Calculated properties

r2SCAN meta-GGA gives Nb substituting for Ta in A15 Ta3Au in Pm-3n (1 in 24) a lattice parameter a of 5.211 angstrom, an average distance from the dopant site to its 14 nearest neighbors of 3.030 angstrom and a relative change in volume per atom of 0.004 %.
DFT (PBEsol) gives Sb at the Ti position in AgCrS4Ti in I2_12_12_1 (1 in every 4 substituted) (remark: doubtful) a total spin magnetic moment of the cell of 11 μ_B.
HSE12s+SOC predicts that the (101) NbRh surface in P4/mmm (4.6 Å slab) has a computed band gap E_g of 0.00 eV. Measurements on bulk NbRh (L1_0, P4/mmm) find a band gap of 0 eV (a metal, no gap).
HSEsol predicts that the (110) CHf2N2Nb surface in I4mm (11.2 Å slab) has a computed band gap E_g of 0.00 eV.
rev-vdW-DF2 predicts that the (010) AuIn4PdSr2 surface in Amm2 (6.8 Å slab) has a near-Fermi-level density of states (DOS, window half-width ≈ 0.2 eV) of 0.656 states/eV per atom.
MACE-MPA-0 (machine-learned potential) predicts that neutral interstitial O in CaPPt in P2_13 (supercell size: 24 atoms, reference: pure elements) has a defect formation enthalpy ΔH_f of -3.25 eV.
HSE06 hybrid DFT predicts that γ-O2Te has a lattice parameter a of 4.487 angstrom, a b of 4.937 angstrom, a unit-cell edge length c of 8.906 angstrom, a ρ of 5.373 g cm⁻³, a mean nearest-neighbour (NN) spacing of 1.862 angstrom and a min. internuclear distance of 1.849 angstrom. Experimentally, it has a = 4.351, b = 4.898, c = 8.576 Å (diffraction, on the paper's own axes). Experimentally, O2Te (paratellurite, P41212) has a density of 6 g/cm³ (293 K).
TASK predicts that OSU in P4/nmm has a net spin moment of 0.67 μ_B/atom.